Simulation summary

formula  space group  functional  result  expt.
C<sub>12</sub>H<sub>8</sub>O<sub>3</sub>S  P-1  r²SCAN+rVV10  atomic volume 9.8 Å³/atom  volume 10.34 Å³/atom (150 K, diffraction)
UPt  Cmcm  DFT (r2SCAN)  enthalpy of formation -0.84 eV per atom  -